DFT results

Formula  Symmetry  Case  experimental value  Method  Result
InGa3N4  No. 38  -1% (010) biaxial strain  -  DFT (PBE)  lattice constant a 3.269 Å; lattice constant b 6.661 Å; lattice constant c 9.287 Å; density 6.241 g/cm³; mean distance to the nearest neighbour 1.982 Å; shortest distance from N to its first shell of neighbours 1.937 Å
TiSiO4  No. 65  +0.75% (001) biaxial strain  -  DFT (PBEsol)  lattice constant a 6.285 Å; lattice constant b 6.341 Å; lattice constant c 2.774 Å; density 4.204 g/cm³; mean distance to the nearest neighbour 1.831 Å; shortest distance from O to its first shell of neighbours 1.807 Å
Mg3Zn2O5  R-3m  -  -  DFT (PBEsol)  lattice constant a 2.997 Å; lattice constant c 36.63 Å; density 4.960 g/cm³; mean distance to the nearest neighbour 2.111 Å; shortest distance from O to its first shell of neighbours 2.098 Å; longest distance from O to its first shell of neighbours 2.135 Å
Sr2HfTiO6  P4/mmm  -1.6% biaxial strain in the (001) plane  -  DFT (PBEsol)  lattice constant a 5.550 Å; lattice constant c 4.052 Å; density 6.620 g/cm³; mean distance to the nearest neighbour 2.116 Å; shortest distance from Ti to its first shell of neighbours 1.908 Å; longest distance from Ti to its first shell of neighbours 2.026 Å
rhombohedral BaTiO3  R3m  -  a = 5.657, c = 6.957 Å (diffraction); BaTiO3 (perovskite, P4mm): density 6 g/cm³ (approximate)  DFT (PBEsol)  lattice constant a 5.649 Å; lattice constant c 6.945 Å; density 6.052 g/cm³; mean distance to the nearest neighbour 2.058 Å; shortest distance from Ba to its first shell of neighbours 2.766 Å; longest distance from Ba to its first shell of neighbours 2.899 Å
WMoP2I2  P-6m2  -  -  rev-vdW-DF2  lattice constant a 3.374 Å; lattice constant c 12.37 Å; density 8.110 g/cm³; mean distance to the nearest neighbour 2.626 Å
HoNi4In2Ge4  No. 121  -  -  DFT (PBE)  lattice constant a 6.755 Å; lattice constant c 8.227 Å
wurtzite BN  -  -  a = 2.55, c = 4.215 Å (wurtzite (B4), X-ray powder diffraction), density 3.48 g/cm³ (wurtzite, 300 K)  DFT (PBEsol)  lattice constant a 2.542 Å; lattice constant c 4.205 Å; density 3.501 g/cm³; mean distance to the nearest neighbour 1.560 Å; shortest distance from B to another atom 1.560 Å
WNbP2Br2  No. 187  -1.6% (0001) biaxial strain  -  rev-vdW-DF2  lattice constant a 3.216 Å; lattice constant c 12.68 Å; density 7.290 g/cm³; mean distance to the nearest neighbour 2.557 Å; shortest distance from Br to its first shell of neighbours 2.651 Å; longest distance from Br to its first shell of neighbours 2.651 Å
WReS2Se2  No. 156  -  -  PBE+D3(BJ)  lattice constant a 3.185 Å; lattice constant c 12.44 Å; density 8.997 g/cm³; mean distance to the nearest neighbour 2.441 Å
Ni2PAs  No. 187  +1% (0001) biaxial strain  -  DFT (PBEsol)  lattice constant a 3.532 Å; lattice constant c 4.869 Å; density 7.050 g/cm³; mean distance to the nearest neighbour 2.365 Å; shortest distance from Ni to its first shell of neighbours 2.355 Å; longest distance from Ni to its first shell of neighbours 2.511 Å
Pb2HfTiO6  No. 107  -  -  DFT (r2SCAN)  lattice constant a 5.678 Å; lattice constant c 8.233 Å; density 9.219 g/cm³; mean distance to the nearest neighbour 2.063 Å; shortest distance from Hf to its first shell of neighbours 1.950 Å; longest distance from Hf to its first shell of neighbours 2.279 Å